First-principles data

Crystal  Symmetry  System  expt.  Method  Remark  Result
hexagonal GeSb2Te4  R-3m  temperature: 300  -  Boltzmann equation in r2SCAN+rVV10  -  average phonon broadening relative to mode frequency at 300 K from the BTE with the r2SCAN functional 8.30 %
germanium monoselenide (GeSe)  P63mc, hexagonal  -  GeSe (Pnma): bulk modulus = 37.9 GPa  r2SCAN+rVV10  -  K0 25 GPa
BiKO2  C2/c, monoclinic  -  -  r²SCAN  -  D_calc 6.08 g/cm3; ΔE vs. competing phases -42 meV per atom; cohesive energy per atom 3.70 eV per atom
Pt9TaSc2  P4/mmm, tetragonal  -  -  the Boltzmann equation for a metal (on r2SCAN's electron-phonon coupling, with PBEsol's spin-orbit correction)  -  r2SCAN electron mean free path at 300 K, including any spin-orbit correction 18.8 nm; intrinsic (phonon-limited) resistivity ρ at 300 K 20.47 μΩ-cm; r2SCAN resistivity of a square wire of width 8 nm at 300 K, including any spin-orbit correction 34.4 μΩ-cm; Drude relaxation time at 300 K (r2SCAN, with any spin-orbit correction) 33.4 fs; resistivity anisotropy ρ_max/ρ_min (r2SCAN, with any spin-orbit correction) 1.63; ρph(300 K) along the best-conducting direction (r2SCAN, SOC-corrected where applicable) 17.84 μΩ-cm
PbAs2Te4  C2/m, monoclinic  -  -  r2SCAN+rVV10  -  D_calc 6.49 g/cm3; ΔE vs. competing phases 37 meV per atom; cohesive energy per atom 2.86 eV per atom
ScIrGa  Cmcm  -  -  r²SCAN  -  V/N 17.1 Å^3/atom
delafossite copper indium oxide  -  -  volume = 13.60 Å³/atom (diffraction)  r2SCAN+U+rVV10  -  V/N 13.6 Å^3/atom
tetragonal AIS  -  (110) facet  -  r2SCAN+rVV10  -  surface energy 0.56 J/m²
KGaO2  Pna21  -  -  DD-r2SCANH with spin-orbit coupling  -  smallest vertical gap relative to the band gap Eg, both from DD-r2SCANH 0.00 eV
Sn2TiCd9Na6O18  C2, monoclinic  -  -  r²SCAN  -  D_calc 6.36 g/cm3; ΔE vs. competing phases 22 meV per atom; cohesive energy per atom 3.87 eV per atom
SnAs2  Pnnm, orthorhombic  (100) facet  -  r²SCAN  -  WF 4.65 eV
ordered MgSn0.5Ge0.5P2  I-4, tetragonal  -  -  Boltzmann equation in r2SCAN  -  fractional contribution of intermode tunnelling to κph at T = 300 K from the phonon Boltzmann equation in r2SCAN 0.57 %; κL,max/κL,min at 300 K (r2SCAN, BTE) 1.09; minimum principal component of κph(300 K) from the BTE at the r²SCAN level 17.74 W/(m·K); average phonon broadening relative to mode frequency at 300 K from the BTE with the r2SCAN functional 0.72 %; κl,avg at T = 300 K (r²SCAN) 18.3 W/(m·K)
SiP  P63/mmc  -  SiP (Cmc21): density = 2.4 g/cm³ (powder)  r²SCAN  -  D_calc 2.28 g/cm3; ΔE vs. competing phases -54 meV per atom; cohesive energy per atom 4.21 eV per atom
ordered In0.25Al0.75Sb  P-43m, cubic  -  -  DD-RSH-CAM with spin-orbit coupling  -  calculated VBM–CBM gap 1.32 eV
C15b Laves phase SnCu4Mg  -  -  -  G0W0 from r2SCAN  -  G0W0 quasiparticle lifetime of electrons 2 eV above the Fermi level 18.2 fs; electron λ_inel (2 eV, G₀W₀) 18.0 nm; electron λ_inel (5 eV, G₀W₀) 3.9 nm; inelastic lifetime τ of 2 eV holes in the G0W0 approximation 24.0 fs; G0W0 hole inelastic mean free path at 2 eV 4.5 nm
NbMo3N  P4/nmm  -  -  r²SCAN  -  net magnetic moment μ 0.00 Bohr magnetons per atom
ZnPbO2  Pbca, orthorhombic  -  -  r²SCAN  -  net magnetic moment μ 0.00 Bohr magnetons per atom
YLuO2S  P3m1, trigonal  -  -  r²SCAN  -  K0 131 GPa
Al4Ca3  Immm, orthorhombic  -  -  r²SCAN  -  calculated VBM–CBM gap 0.00 eV
ordered CdGeAs0.5P1.5  Pc, monoclinic  -  -  r²SCAN  -  formation energy from the elements -0.16 eV per atom
LuB3O6  P63/mmc, hexagonal  -  -  HSE  -  calculated smallest valence-to-conduction band separation at the same k-point 5.93 eV; calculated band gap with SOC 5.93 eV; D_calc 3.32 g/cm3
CsIn5(TeO3)4Br8  P1  -  -  r2SCAN+rVV10  -  G 15.4 GPa; modulus of elasticity 38.6 GPa
Be12Co3NbLa2  P6/mmm, hexagonal  -  -  r²SCAN  -  net magnetic moment μ 0.00 Bohr magnetons per atom
KTmO2  R-3m  wavelength: 213, thickness: 1200, diameter: 40, bias: 3, gap: HSE06, bands: semilocal  -  HSE06, without spin-orbit coupling  4f levels left out  calculated bandgap of the photodiode absorber 5.66 eV